Task: estimate the HSE06 result for Nb4Mo2Si3Ge [Cm, No. 8].
Answer: calculated bandgap 0.00 eV

Q: What does HSE06 give for In2SiO5 [Pnma, No. 62]?
A: The calculated bandgap is 4.00 eV.

Task: estimate the HSE06 result for SrAu2Sn2 [P4/nmm, No. 129].
Answer: calculated bandgap 0.00 eV

Q: What does LDA give for Pb2STe [P4/mmm, No. 123]?
A: The calculated bandgap is 0.00 eV.

Task: estimate the HSE06 result for Pb2CaB6O12 [R-3, No. 148] (-2.25% (0001) biaxial strain, out-of-plane dimension fixed).
Answer: calculated bandgap 5.50 eV

Q: What does r2SCAN+D3(BJ) give for C16H6Cl2N4 [P2_1/c, No. 14]?
A: The calculated bandgap is 1.62 eV.

Q: What does r2SCAN+SOC give for Ti2AuAl [I4/mmm]?
A: The calculated bandgap is 0.00 eV.

Task: estimate the TPSSh result for Rb2Cd2AsBi [P4mm].
Answer: calculated bandgap 0.37 eV

Task: estimate the r²SCAN result for SnPb2TeO4Br2 [Amm2, No. 38] (-2.4% equibiaxial strain in (100)).
Answer: calculated bandgap 1.65 eV

Q: What does DSH give for α-molybdic anhydride [Pnma, No. 62] (+1.6% (100) biaxial strain, out-of-plane dimension fixed)?
A: The calculated bandgap is 4.18 eV.
Measurements on unstrained MoO3 (Pnma) find a band gap of 2.8 eV (powder, diffuse reflectance).

Task: estimate the HSE06 result for TaPt2S4Te2 [C2/m, No. 12] (+4.5% (001) biaxial strain, out-of-plane dimension fixed).
Answer: calculated bandgap 0.00 eV

Task: estimate the PBEsol+SOC result for CaMg6La [P-6m2].
Answer: calculated bandgap 0.00 eV

Q: What does optB88-vdW give for Ag6AsPS6 [R3] (at 1.5 GPa)?
A: The calculated bandgap is 1.07 eV.

Task: estimate the BLYP result for LaKSeTe [R3m, No. 160].
Answer: calculated bandgap 1.97 eV

Task: estimate the LC-ωPBE result for PbSnSeTe [P6_3mc, No. 186].
Answer: calculated bandgap 4.66 eV

Q: What does OFR2 give for Pt4Cu3Al [I4/mmm, No. 139]?
A: The calculated bandgap is 0.00 eV.